Formula, Space group, System, experiment, Theory, Remark, Result
Zn12RuFe3, "Amm2, orthorhombic", -, -, PET-OMat-S (machine-learned potential), not the ground state, G_VRH 53.92 GPa; isotropic Young's modulus in the Voigt–Reuss–Hill (VRH) scheme 140.1 GPa; maximum zone-centre vibrational frequency of the computational cell 244.1 cm-1; energy relative to the composition-weighted average of RuZn3 and FeZn3 in their I4/mmm forms -2.749 meV atom⁻¹; VRH Poisson's ratio 0.299; polycrystalline longitudinal sound velocity 4.830 km s⁻¹
GaCoRuMn, "F-43m, cubic", "point defect Ge_{Ga}, 1 out of 8", -, DFT (r2SCAN), doubtful, density of states within about 0.4 eV of the Fermi energy 0.585 states/eV per atom; spin polarization P close to the Fermi level 65.72 %; cell spin magnetic moment 26.02 μ_B; largest single-site spin moment (m_max) 3.447 μ_B
Bi5GaBa2, "I4mm, tetragonal", "point defect Al_{Ga}, 1 out of 4", -, SG4, doubtful, energy of substitution 0.42 eV
ZnAgPt2Sc4, "R-3m, rhombohedral", -, -, DFT (r2SCAN), -, theoretical band-gap energy 0.00 eV
LiNbO3-type ULiO3, -, -, -, PBEsol+U, -, largest single-site spin moment (m_max) 0.874 μ_B
Zn2Ni6C, "Fm-3m, cubic", "(111) face, d_slab = 12.5 Å", -, DFT (PBEsol), -, electron work function 5.28 eV
AlB2-type MgB2, -, -, -, hybrid DFT (HSE06), -, density of states within about 0.4 eV of the Fermi energy 0.174 states/eV per atom
pyrochlore Sn2Lu2O7, -, "point defect Sr_{Lu}, 1 out of 8", -, r2SCAN50, "doubtful: the moment doesn't fit the electron count, so bands are partly filled on this k-mesh", theoretical max. energy gap near EF 6.707 eV; theoretical gap between the highest occupied and lowest unoccupied levels 0.000 eV; cell spin magnetic moment 0.500 μ_B; largest single-site spin moment (m_max) 0.064 μ_B
LaRhIn2, Cmcm, -, volume 22.85 Å³/atom (diffraction), DFT (PBEsol), -, V/N 22.5 Å^3/atom
Sn3InGe11C3, P1, far pair, -, r2SCAN+rVV10, -, density of states within about 0.4 eV of the Fermi energy 0.121 states/eV per atom
GaGd3O, "Pm-3m, cubic", -, -, r2SCAN-L, -, spin polarization P close to the Fermi level -52.31 %; largest single-site spin moment (m_max) 6.797 μ_B
CoFeZr4, "I422, tetragonal", "point defect Co_{Fe} (q = 0), simulation box of 24 atoms", -, r2SCAN+rVV10, -, density of states within about 0.4 eV of the Fermi energy 0.946 states/eV per atom